Computed values

According to r2SCAN+U, tetragonal SrHfO3 (I4/mcm) has a volumetric mass density of 7.63 g/cm³ and an energy relative to the most stable decomposition products of 7 meV atom⁻¹. In experiments on SrHfO3 (perovskite), the density is 7.74 g/cm³ (from unit-cell volume).
According to GGA-PBE, Li3ZnGaGe4 (P63mc, No. 186) has a total magnetic moment per atom of 0.0 Bohr magnetons per atom.
At the GGA-PBE level, KLiSe (P4/nmm, No. 129) shows an E_form of -1.2 eV per atom.
At the r2SCAN+rVV10 level, alpha-NaOH (Cmcm) shows an E_form of -1.5 eV per atom. In experiments on NaOH (Cmcm), the formation enthalpy is -428 kJ/mol (α, 298 K).
At the r2SCAN+rVV10 level, AuInTe2 (I-42d) shows an atomic volume of 33 Å^3/atom.
At the r²SCAN level, Cs2UOCl4 (P4/mmm, No. 123) shows an atomic volume of 35 Å^3/atom.
At the r²SCAN level, Hf2Ir2PtZn (P-3m1) shows an atomic volume of 17 Å^3/atom.
According to GGA-PBE, BaPdS2 (Cmcm, No. 63) has a volumetric mass density of 4.88 g/cm³, an energy relative to the most stable decomposition products of -2 meV atom⁻¹ and a crystal binding energy relative to isolated atoms of 4.19 eV per atom.
At the r2SCAN+U level, Ba2Fe3O7 (R3m, No. 160) shows a total magnetic moment per atom of 0.0 Bohr magnetons per atom.
At the HSE level, Na2SeI6 (R-3, No. 148) shows a theoretical bandgap of 2.3 eV.
At the r2SCANh level, Na2TiTeO6 (R3, No. 146) shows a theoretical smallest direct gap of 4.31 eV, a volumetric mass density of 4.30 g/cm³ and an energy relative to the most stable decomposition products of -40 meV atom⁻¹.
At the r2SCAN+rVV10 level, Pd5Br2Cl8 (C2/m, No. 12) shows an atomic volume of 23 Å^3/atom.
According to r²SCAN, Fe3InSnS2 (R-3m) has an E_form of -0.2 eV per atom.
At the GGA-PBE level, ZrNiB2 (Pnma, No. 62) shows an atomic volume of 11 Å^3/atom.
At the r²SCAN level, CsUOCl4 (P4/mcc, No. 124) shows a shear modulus of 9 GPa and a Young's modulus E of 24 GPa.
According to r2SCANh, GeS2 (I-42d, No. 122) has an atomic volume of 24 Å^3/atom. In experiments on it, the volume is 22.88 Å³/atom (diffraction).